{"formula": "orthorhombic calcium fluoride (CaF2)", "sg": "Pmc2_1, orthorhombic", "xc": "PBE", "mean atomic volume [Å3/atom]": 14.7, "measured": "CaF2 (Fm-3m): volume = 13.59 Å³/atom (diffraction)"}
{"formula": "monoclinic MnCoOS", "sg": "Cm, monoclinic", "case": "under uniaxial strain of -2% in the [010] direction", "xc": "PBE", "cell length a [Å]": 5.964, "lattice parameter b [Å]": 3.227, "lattice parameter c [Å]": 5.665, "density [g/cm^3]": 4.960, "mean nearest-neighbor separation [Å]": 2.006, "shortest Mn nearest-neighbour distance [Å]": 1.992}
{"formula": "tetragonal YInGaN3", "sg": "I4mm, tetragonal", "xc": "SevenNet-l3i5 (machine-learned potential)", "enthalpy of formation [eV per atom]": -0.41}
{"formula": "tetragonal SrPCl", "sg": "I4mm, tetragonal", "xc": "MACE-MPA-0 (machine-learned potential)", "mean atomic volume [Å3/atom]": 29.2}
{"formula": "TiNbSi4", "sg": "Amm2", "case": "-4.5% biaxial strain in the (001) plane", "xc": "PBE", "cell length a [Å]": 3.433, "lattice parameter b [Å]": 3.392, "lattice parameter c [Å]": 14.41, "density [g/cm^3]": 5.011, "mean nearest-neighbor separation [Å]": 2.436, "shortest Si nearest-neighbour distance [Å]": 2.365}
{"formula": "KYNb2O6", "sg": "P4/mmm", "xc": "MACE-MPA-0 (machine-learned potential)", "enthalpy of formation [eV per atom]": -2.71}
{"formula": "rhombohedral LiAgCl2", "sg": "R-3m, rhombohedral", "case": "-3% strain along the [0001] axis, no transverse cell relaxation", "xc": "PBE", "harmonic mean of the directional hole effective masses [m0]": 1.045, "E(ε) − E(0) [meV atom⁻¹]": 4.265, "σ_uniaxial (tensile > 0) [GPa]": -1.844}
{"formula": "monoclinic TaNb5AsP5", "sg": "Cm, monoclinic", "case": "+1.5% shear deformation between [001] and [010]", "xc": "PBE", "DOS within ~0.4 eV of E_F [states/eV per atom]": 0.261}